PtCuAl (#216) by RPBE → density of states N(E) averaged over approximately E_F ± 0.2 eV 0.430 states/eV per atom, average electron speed at the Fermi level 8.721 10⁵ m/s
Fe5Co3Pt2 (P4/mmm) by WC → net magnetization 1.92 μB/atom
ordered Ge₀.₅Si₀.₅O₂ (#5), uniaxial strain ε = -3% along [001] by GGA-PBE → a-axis length 4.998 Å, unit-cell parameter b 9.057 Å, unit-cell edge length c 8.259 Å, ρ_calc 2.927 g/cm³, ⟨d_NN⟩ 1.652 Å, minimum first-shell coordination distance d_min of O 1.612 Å
ordered Sn₁.₅Ge₁.₅N₄ (#146) by PBE+D3 → electron effective mass 0.14 m₀
NbWS4 (P-6m2) by GGA-PBEsol (remark: doubtful: it includes the strain energy of another functional's geometry) → enthalpy of formation -1.02 eV atom⁻¹
Li₆CdIn₅ (#156), -2.4% isotropic strain within the (0001) plane by GGA-PBEsol (remark: doubtful) → density of states N(E) averaged over approximately E_F ± 0.4 eV 0.135 states/eV per atom
ZrNbW₂N₄ (#25), -1% isotropic strain within the (001) plane by r2SCAN meta-GGA (remark: doubtful) → strain energy per atom 4.709 meV per atom
La₄CoZnO₈ (#65) by r2SCAN meta-GGA → largest atomic spin magnetic moment 2.560 Bohr magnetons
ZnAl₂ZrN₄ (#6), at 6 GPa by GGA-PBEsol → electron effective mass 0.37 m₀
HfVNb₂N₄ (#10), +1.6% isotropic strain within the (100) plane by PET-OMAD-S (machine-learned potential) → average volume per atom 10.4 Å3/atom
Bi₂TiFeO₆ (#38) by HSE06 hybrid DFT → net magnetization 0.40 μB/atom
fcc Fe (#225) by CHGNet 0.3.0 (machine-learned potential) (remark: not the ground state) → average volume per atom 10.7 Å3/atom [experiment: volume = 11.58 Å³/atom (diffraction)]
MoO₂ (#225), cell parameters taken from RhO₂ by GGA-PBEsol → ⟨d_NN⟩ 2.098 Å, average nearest-neighbor distance at the 8-coordinate Mo site 2.098 Å
ordered GeS₀.₅Se₀.₅ (#38) by rev-vdW-DF2 → calculated band-gap energy 0.51 eV [experiment: GeS0.5Se0.5 (alloy, Pnma): band gap = 1.38 eV (polarised absorption and photoreflectance)]
TaMoS₄, 2D slab, +0.5% in-plane uniaxial strain perpendicular to the shortest lattice vector by PBE+SOC → density of states N(E) averaged over approximately E_F ± 0.2 eV 0.449 states/eV per atom
MoPt (#123), cell parameters taken from CoPt by r2SCAN meta-GGA → density of states N(E) averaged over approximately E_F ± 0.2 eV 1.032 states/eV per atom, average electron speed at the Fermi level 4.314 10⁵ m/s
Hf4P2TeSe3Cl2, sheet by GGA-PBEsol (remark: doubtful) → conduction band minimum below the vacuum level 4.91 eV
ordered Zn₀.₂₅Cd₀.₇₅O (#215), -1% isotropic strain within the (111) plane by PET-OMat-S (machine-learned potential) → average volume per atom 15.6 Å3/atom
Cs₃BiSbI₉ (#156) by GGA-PBEsol → average volume per atom 45.8 Å3/atom
VBrCl (Cm) by optB88-vdW → net magnetization 0.00 μB/atom
ordered Si₀.₅Ge₀.₅ (#164), cell parameters taken from SiSn by GGA-PBE → ⟨d_NN⟩ 2.593 Å, average nearest-neighbor distance at the 4-coordinate Ge site 2.634 Å
gamma′-Ni₃Al by revPBE → density of states N(E) averaged over approximately E_F ± 0.2 eV 1.029 states/eV per atom, average electron speed at the Fermi level 2.163 10⁵ m/s, DOS spin polarization near E_F -28.56 %, largest atomic spin magnetic moment 0.163 Bohr magnetons [experiment: ordered moment = 0.075 μB (cubic Cu3Au type (L1_2), for Ni, magnetisation)]
chalcopyrite MgSiN2 (I-42d), +0.5% uniaxial strain along [001] by revPBE (remark: doubtful: the differences between the cells may be largely numerical noise or rounding) → electron effective mass 0.42 m₀
Fe₉PtPdNi (#38), -1.5% isotropic strain within the (100) plane by EAM (force field) → average volume per atom 12.0 Å3/atom
ordered W₀.₅Mo₀.₅N (#164), uniaxial strain ε = +3% along [0001] by rSCAN → calculated band-gap energy 0.00 eV
Zr3TiN2 (Pm) by DFT-LDA → average volume per atom 14.6 Å3/atom
CoPtPdMn (Pmmm) by DFT-LDA → density of states N(E) averaged over approximately E_F ± 0.4 eV 1.233 states/eV per atom, largest atomic spin magnetic moment 3.353 Bohr magnetons
WNb₃C₂N₂ (#6) by GGA-PBE → density of states N(E) averaged over approximately E_F ± 0.2 eV 0.384 states/eV per atom
HgCl₂ (#122) by GGA-PBE (remark: doubtful: it relaxed to a cell whose proportions differ from the given one's by over 8%) → bulk elastic modulus 3 GPa
TiSnS₄ (#119) by PBE0 → calculated minimum vertical band gap 2.035 eV
pyrite-type CuSe₂ by DFT-LDA → a-axis length 5.987 Å, ρ_calc 6.855 g/cm³, ⟨d_NN⟩ 2.403 Å [experiment: a = 6.123 Å]
CsLiH₂O₂ (#6) by r²SCAN+D3(BJ) → calculated minimum vertical band gap 3.523 eV